Simulation summary

Task: estimate the DFT-HSE06 result for H$_{2}$Sb$_{2}$ZrO$_{6}$ (space group P-3m1).
Answer: computed minimum direct energy gap 4.979 eV

Task: estimate the GW (G0W0 from LDA) result for cuprite (Cu$_{2}$O) (under biaxial strain of +2.4% in the (111) plane).
Answer: computed minimum direct energy gap 1.294 eV
In experiments on unstrained Cu2O (Pn-3m), the band gap is 2.2 eV (direct).

Q: What does DFT-r2SCAN give for Sb2AlP2As (space group P3m1)?
A: The computed minimum direct energy gap is 0.488 eV.

Task: estimate the LAK result for In$_{3}$AsSb$_{2}$ (space group I-4m2).
Answer: computed minimum direct energy gap 0.270 eV

Task: estimate the DFT-HSE06 result for hexagonal diamond Si (under biaxial strain of +1.5% in the (0001) plane).
Answer: computed minimum direct energy gap 1.458 eV
In the lab, unstrained Si (Fd-3m) shows a smallest direct gap of 3.3 eV (298 K).

Q: What does HSE06@PBE give for a two-dimensional structure of GePH$_{6}$F?
A: The computed minimum direct energy gap is 5.994 eV.

Q: What does HSE06@PBE give for Ga$_{2}$AlN$_{3}$ (space group Imm2) (uniaxial strain ∥ [010]: +2%, transverse dimensions constant)?
A: The computed minimum direct energy gap is 3.582 eV.
Experiment gives Ga2AlN3 (alloy, P63mc) a band gap of 4.09 eV (film, photoluminescence peak).

Task: estimate the DFT-PBE result for Ga$_{3}$AlAs$_{4}$ (space group P3m1).
Answer: computed minimum direct energy gap 0.405 eV
As measured, Ga0.75Al0.25As (alloy, F-43m) has a band gap of 1.81 eV (film, 300 K, direct, reflectivity).

Task: estimate the DFT (LDA) result for TiO$_{2}$ (space group P6$_{2}$22).
Answer: computed minimum direct energy gap 3.362 eV
In experiments on TiO2 (anatase, I41/amd), the smallest direct gap is 3.5 eV.

Task: estimate the DFT-r2SCAN result for elpasolite Cs2NaBiF6 (space group Fm-3m).
Answer: computed minimum direct energy gap 5.809 eV

Q: What does GW (G0W0 from PBE) give for GaAlNP (space group Cm) (under biaxial strain of -3% in the (010) plane)?
A: The computed minimum direct energy gap is 1.153 eV.

Q: What does rSCAN give for NaScO$_{2}$ (space group I4$_{1}$/amd)?
A: The computed minimum direct energy gap is 4.006 eV.